Simulation summary

| Formula | Symmetry | Case | Functional | Result | experiment |
|---|---|---|---|---|---|
| Cd$_{2}$P$_{2}$O$_{7}$ | C2/m | in the Co$_{2}$P$_{2}$O$_{7}$ lattice | PBEsol | lowest optical phonon frequency at Γ (imaginary shown as negative) -75.41 1/cm | - |
| Rb$_{2}$ZnO$_{2}$ | I4/mmm | - | PBEsol | mean atomic volume 23 A^3/atom | Rb2ZnO2 (P21/c): volume 21.15 Å³/atom (diffraction) |